{"formula": "Ni7Ga8", "sg": "R3", "xc": "PBE", "computed bandgap energy [eV]": 0.00}
{"formula": "Magnéli phase V5O9", "xc": "r2SCAN+U", "formation enthalpy [eV per atom]": -2.50, "expt.": "formation enthalpy -3393 kJ/mol (powder, 298.15 K, combustion calorimetry)"}
{"formula": "Pb3BaO3Cl2", "sg": "#1", "xc": "HSE06", "computed bandgap energy [eV]": 3.51}
{"formula": "lithium perrhenate", "sg": "#8", "xc": "PBE", "total magnetic moment per atom [Bohr magnetons per atom]": 0.00}
{"formula": "NbNa2KO4", "sg": "#121", "xc": "r2SCAN", "formation enthalpy [eV per atom]": -2.40}
{"formula": "rock-salt manganese selenide", "case": "transition: Néel", "xc": "r2SCAN linear response", "Weiss temperature from linear-response exchange parameters [K]": -341, "spin-wave bandwidth (linear response) [meV]": 22, "spin-wave velocity v_sw from linear-response theory [km s⁻¹]": 11.9, "expt.": "Curie-Weiss temperature -361 K (α, magnetic susceptibility)"}
{"formula": "CuCr3O6", "sg": "R3", "xc": "r2SCAN+U", "ρ [g cm⁻³]": 5.45}
{"formula": "Be2Mo2Zr", "sg": "#127", "xc": "r2SCAN", "formation enthalpy [eV per atom]": -0.10}
{"formula": "uranium borocarbide", "sg": "#63", "xc": "r2SCAN", "maximum atomic magnetic moment μ_max [μ_B]": 0.96, "magnetisation μ_0M [T]": 0.00, "Fermi-level spin polarization magnitude [%]": 0.0, "ferromagnetic stabilization energy relative to the lowest competing magnetic order [meV per magnetic atom]": -23}
{"formula": "SnCaCs2Br6", "sg": "#14", "xc": "DD-r2SCANH with spin-orbit coupling", "energy by which the lowest direct gap exceeds the band gap with the DD-r2SCANH functional [eV]": 0.04}
{"formula": "MgCu2O4", "sg": "#12", "xc": "r2SCAN", "total magnetic moment per atom [Bohr magnetons per atom]": 0.00}
{"formula": "α-gallium fluoride", "xc": "r2SCAN+U", "computed direct band gap [eV]": 6.24, "expt.": "band gap 9.6 eV (rhombohedral)"}
{"formula": "LiBPO4F", "sg": "#9", "xc": "r2SCAN", "ρ [g cm⁻³]": 2.48, "energy relative to competing phases [meV atom⁻¹]": 30, "crystal binding energy relative to isolated atoms [eV per atom]": 5.52}
{"formula": "InPb2Br5", "sg": "#140", "xc": "a fit to the RPA's screening (on r2SCAN's bands)", "inverse screening length [Å⁻¹]": 1.18}
{"formula": "Li3Na6As", "sg": "#59", "xc": "PBE", "formation enthalpy [eV per atom]": -0.22}
{"formula": "AgLiB2S4", "sg": "#22", "xc": "r2SCAN", "formation enthalpy [eV per atom]": -0.55}